Computed values

compound  space group  case  method  remark  V/N [Å³/atom]  expt.
MgCdInBi  Pmmm  -1.6% [001] uniaxial strain  mBEEF  -  24.9  -
tetragonal Mn₃Ge  -  -  r²SCAN+rVV10  not the ground state; doubtful  13.8  -
Ti5Nb  P-62m  -  r2SCAN  -  17.5  -
Sr2OIBr  Ima2  +1.5% biaxial strain in the (100) plane  PBEsol  -  29.4  -
zinc-blende BeSe  F-43m  -  LDA  -  16.5  -
ordered In₀.₅Al₀.₅Sb  P-4m2  -  PBEsol+SOC  -  31.8  -
CaTiN₂  P4/nmm  -  PBEsol  -  13.2  CaTiN2 (Pmmn): volume = 13.41 Å³/atom (293 K, diffraction)
beta-Si₃N₄  -  -  r²SCAN+D4  -  10.3  volume = 10.42 Å³/atom (diffraction)
hexagonal NbB₂  -  biaxially strained by +1.6% in the (10-10) plane  vdW-DF3-opt2  -  9.5  -
NbWRu6Si4  I4/mmm  -  HSE06  -  13.1  -
ordered Ta₀.₂₅Nb₀.₇₅S₂  R3m  -  HSE06+D3(BJ)  -  18.2  -
InGaBP₃  P6₃mc  -  r²SCAN+rVV10  -  18.8  -
CaS2  Immm  -  MACE-MPA-0 (machine-learned potential)  -  23.7  -
cubic CaGeO₃ perovskite  -  -  AFQMC  -  10.4  CaGeO3 (Pnma): volume = 10.32 Å³/atom (diffraction)
bcc V  -  bcc starting configuration  LDA  -  12.5  volume = 13.88 Å³/atom (diffraction)
ordered Cd₀.₂₅Zn₀.₇₅S₀.₇₅Te₀.₂₅  P3m1  -  PET-MAD-S 1.6 (machine-learned potential)  -  23.2  -